CaMgIn in I4/mmm | r2SCAN meta-GGA | unit-cell parameter a 4.533 angstrom | c-axis lattice parameter 16.42 angstrom | mass density 3.528 g/cm³ | average nearest-neighbor distance 3.120 angstrom
Ca₃N₂ in R3̄c | r2SCAN meta-GGA | unit-cell parameter a 6.161 angstrom | c-axis lattice parameter 16.51 angstrom | mass density 2.721 g/cm³ | average nearest-neighbor distance 2.402 angstrom; vs observed: a = 6.199, c = 16.63 Å; Ca3N2 (β, pseudohexagonal): density 2.67 g/cm³ (theoretical (X-ray) density)
CdAlSbS in R3m | r2SCAN meta-GGA | unit-cell parameter a 4.287 angstrom | c-axis lattice parameter 20.65 angstrom | mass density 4.445 g/cm³ | average nearest-neighbor distance 2.462 angstrom
HgSnSe in P3m1 | DFT (PBEsol) | unit-cell parameter a 4.135 angstrom | c-axis lattice parameter 5.341 angstrom | mass density 8.361 g/cm³ | average nearest-neighbor distance 2.909 angstrom
AcCuTeO₆ in P312 | HSE06 hybrid DFT | unit-cell parameter a 5.157 angstrom | c-axis lattice parameter 5.394 angstrom | mass density 6.873 g/cm³ | average nearest-neighbor distance 1.992 angstrom | minimum distance from O to its nearest neighbors 1.917 angstrom | first-shell O bond distance (max.) 1.981 angstrom
LiCa₄B₃N₆ in Im3̄m | r2SCAN meta-GGA | unit-cell parameter a 7.085 angstrom | mass density 2.649 g/cm³ | average nearest-neighbor distance 1.741 angstrom; vs observed: a = 7.115 Å (X-ray diffraction), density 2.615 g/cm³ (cubic, X-ray density)
Cu₂CdGeTe₄ in I4̄2m | r2SCAN meta-GGA | unit-cell parameter a 6.182 angstrom | c-axis lattice parameter 12.00 angstrom | mass density 5.958 g/cm³ | average nearest-neighbor distance 2.614 angstrom | mean bond length at the Cu site for 4-fold coordination 2.572 angstrom; vs observed: a = 6.114 Å (tetragonal, XRD), density 6.05 g/cm³ (tetragonal)
LaScZn₂ in Fm3̄m | r2SCAN meta-GGA | unit-cell parameter a 7.141 angstrom | mass density 5.738 g/cm³ | average nearest-neighbor distance 3.092 angstrom
chalcostibite CuSbS2 in Pnma, +2.4% biaxial strain in the (100) plane | r2SCAN meta-GGA | unit-cell parameter a 6.032 angstrom | unit-cell edge length b 3.883 angstrom | c-axis lattice parameter 14.91 angstrom | mass density 4.744 g/cm³ | average nearest-neighbor distance 2.330 angstrom | minimum distance from S to its nearest neighbors 2.289 angstrom; vs observed: CuSbS2 (orthorhombic chalcostibite, Pnma): a = 6.021, b = 3.802, c = 14.501 Å (powder XRD, on the paper's own axes); unstrained CuSbS2 (chalcostibite, Pnma): density 4.95 g/cm³
BeCd₄S₅ in I4̄, at 1 GPa | r2SCAN meta-GGA | unit-cell parameter a 8.876 angstrom | c-axis lattice parameter 5.666 angstrom | mass density 4.605 g/cm³ | average nearest-neighbor distance 2.322 angstrom | minimum distance from Be to its nearest neighbors 2.125 angstrom | first-shell Be bond distance (max.) 2.125 angstrom
TlIn₄I₅ in Immm | DFT (PBEsol) | unit-cell parameter a 4.822 angstrom | unit-cell edge length b 6.821 angstrom | c-axis lattice parameter 24.12 angstrom | mass density 5.435 g/cm³ | average nearest-neighbor distance 3.403 angstrom | mean bond length at the I site for 6-fold coordination 3.410 angstrom
InGaAl₂P₄ in Amm2 | r2SCAN meta-GGA | unit-cell parameter a 3.940 angstrom | unit-cell edge length b 7.896 angstrom | c-axis lattice parameter 11.13 angstrom | mass density 3.475 g/cm³ | average nearest-neighbor distance 2.384 angstrom | minimum distance from Al to its nearest neighbors 2.343 angstrom
Ti5S2Se6Te2 in P3m1 | r²SCAN+rVV10 | unit-cell parameter a 3.555 angstrom | c-axis lattice parameter 30.96 angstrom | mass density 5.059 g/cm³ | average nearest-neighbor distance 2.542 angstrom | minimum distance from Se to its nearest neighbors 2.512 angstrom | first-shell Se bond distance (max.) 2.576 angstrom
Rb₂CuAgZn₂Se₄ in C2/m, uniaxially strained by -2.4% along [100] | r2SCAN meta-GGA | unit-cell parameter a 13.62 angstrom | unit-cell edge length b 6.089 angstrom | c-axis lattice parameter 6.425 angstrom | mass density 4.918 g/cm³ | average nearest-neighbor distance 2.628 angstrom | minimum distance from Rb to its nearest neighbors 3.530 angstrom
Sr3SSe2 in P-3m1, at 2 GPa | r2SCAN meta-GGA | unit-cell parameter a 4.324 angstrom | c-axis lattice parameter 10.60 angstrom | mass density 4.381 g/cm³ | average nearest-neighbor distance 3.047 angstrom | minimum distance from S to its nearest neighbors 3.014 angstrom | first-shell S bond distance (max.) 3.014 angstrom
Mg₄ZnCdS₆ in C2/m, at 15 GPa | r2SCAN meta-GGA | unit-cell parameter a 18.32 angstrom | unit-cell edge length b 3.533 angstrom | c-axis lattice parameter 6.132 angstrom | mass density 4.149 g/cm³ | average nearest-neighbor distance 2.482 angstrom | minimum distance from Zn to its nearest neighbors 2.469 angstrom
ordered In₀.₇₅Ga₀.₂₅P in R3m | r2SCAN meta-GGA | unit-cell parameter a 4.097 angstrom | c-axis lattice parameter 40.26 angstrom | mass density 4.581 g/cm³ | average nearest-neighbor distance 2.480 angstrom
GaCl₂I in C2/m, at 4.5 GPa | HSE06+D3 | unit-cell parameter a 11.10 angstrom | unit-cell edge length b 6.690 angstrom | c-axis lattice parameter 6.938 angstrom | mass density 4.132 g/cm³ | average nearest-neighbor distance 2.239 angstrom | minimum distance from I to its nearest neighbors 2.443 angstrom
Rb₄AuI₃ in Cmmm, at 2 GPa | r2SCAN meta-GGA | unit-cell parameter a 9.887 angstrom | unit-cell edge length b 13.98 angstrom | c-axis lattice parameter 4.946 angstrom | mass density 4.466 g/cm³ | average nearest-neighbor distance 3.456 angstrom | minimum distance from Au to its nearest neighbors 3.413 angstrom
Ga₂Te₅ in I4/m, uniaxially strained by -2.4% along [001] | r2SCAN meta-GGA | unit-cell parameter a 8.204 angstrom | c-axis lattice parameter 6.753 angstrom | mass density 5.681 g/cm³ | average nearest-neighbor distance 2.698 angstrom | minimum distance from Te to its nearest neighbors 2.641 angstrom | first-shell Te bond distance (max.) 3.043 angstrom; vs observed: unstrained Ga2Te5 (tetragonal, I4/m): a = 7.913, c = 6.848 Å, density 5.85 g/cm³
ZrTiCu₂Si₄ in P4mm | r2SCAN meta-GGA | unit-cell parameter a 3.628 angstrom | c-axis lattice parameter 8.828 angstrom | mass density 5.410 g/cm³ | average nearest-neighbor distance 2.505 angstrom
Rb2MnCl5Br in I4mm | r2SCAN meta-GGA | unit-cell parameter a 7.103 angstrom | c-axis lattice parameter 9.942 angstrom | mass density 3.198 g/cm³ | average nearest-neighbor distance 2.582 angstrom
AuAgIn₃Sn in Pmm2, at 4.5 GPa | r2SCAN meta-GGA | unit-cell parameter a 4.587 angstrom | unit-cell edge length b 4.594 angstrom | c-axis lattice parameter 6.495 angstrom | mass density 9.318 g/cm³ | average nearest-neighbor distance 2.808 angstrom | minimum distance from Ag to its nearest neighbors 2.803 angstrom
ordered In₀.₅Ga₀.₅Te in I4/mcm | DFT (PBEsol) | unit-cell parameter a 8.264 angstrom | c-axis lattice parameter 6.678 angstrom | mass density 6.405 g/cm³ | average nearest-neighbor distance 2.826 angstrom | minimum distance from Ga to its nearest neighbors 2.655 angstrom | first-shell Ga bond distance (max.) 2.655 angstrom
HfZrSe₂Te₂ in C2/m | r²SCAN+D3(BJ) | unit-cell parameter a 14.63 angstrom | unit-cell edge length b 3.872 angstrom | c-axis lattice parameter 6.695 angstrom | mass density 6.614 g/cm³ | average nearest-neighbor distance 2.742 angstrom | β (conventional cell) 115.3 deg
Rh7In in Fm-3m | r2SCAN meta-GGA | unit-cell parameter a 7.713 angstrom | mass density 12.09 g/cm³ | average nearest-neighbor distance 2.727 angstrom
Sc2AlN3 in Immm | DFT (PBEsol) | unit-cell parameter a 3.061 angstrom | unit-cell edge length b 4.419 angstrom | c-axis lattice parameter 9.157 angstrom | mass density 4.261 g/cm³ | average nearest-neighbor distance 2.126 angstrom
TiNi4 in I4/m | r2SCAN meta-GGA | unit-cell parameter a 5.639 angstrom | c-axis lattice parameter 3.550 angstrom | mass density 8.315 g/cm³ | average nearest-neighbor distance 2.453 angstrom | mean bond length at the Ni site for 12-fold coordination 2.515 angstrom
half-Heusler LuNiSb in F-43m | r2SCAN meta-GGA | unit-cell parameter a 6.224 angstrom | mass density 9.790 g/cm³ | average nearest-neighbor distance 2.695 angstrom | minimum distance from Lu to its nearest neighbors 2.695 angstrom | first-shell Lu bond distance (max.) 2.695 angstrom; vs observed: a = 6.226 Å (295 K, powder X-ray diffraction)
BaSiP₂O₈ in C2/m | r2SCAN meta-GGA | unit-cell parameter a 7.903 angstrom | unit-cell edge length b 4.974 angstrom | c-axis lattice parameter 7.658 angstrom | mass density 3.934 g/cm³ | average nearest-neighbor distance 1.650 angstrom | β (conventional cell) 94.72 deg
Sr₂CdO₂Br₂ in C2/m | r2SCAN meta-GGA (remark: doubtful: two programs disagree under PBEsol) | unit-cell parameter a 12.22 angstrom | mean distance between the cadmium site and the 2 closest atoms 2.029 angstrom
LiNbO₃ in P1̄ | r2SCAN meta-GGA | unit-cell parameter a 5.077 angstrom | unit-cell edge length b 5.168 angstrom | c-axis lattice parameter 5.314 angstrom | mass density 3.991 g/cm³ | average nearest-neighbor distance 1.944 angstrom; vs observed: LiNbO3 (R3c): density 4.6 g/cm³